DFT results

As measured, TiSi2 (Cmcm) has a density of 3.85 g/cm³ (C49, X-ray). As measured, TiSi2 (Cmcm) has a = 3.55, b = 13.49, c = 3.55 Å (film, X-ray diffraction, on the paper's own axes).
Q: What does GGA-PBEsol give for C49 TiSi2 [Cmcm]?
A: The lattice constant a is 3.517 angstrom, the b-axis length is 13.35 angstrom, the lattice parameter c is 3.556 angstrom, the mass per unit volume is 4.139 g/cm3, the mean NN distance is 2.486 angstrom and the shortest interatomic distance d_min is 2.393 angstrom.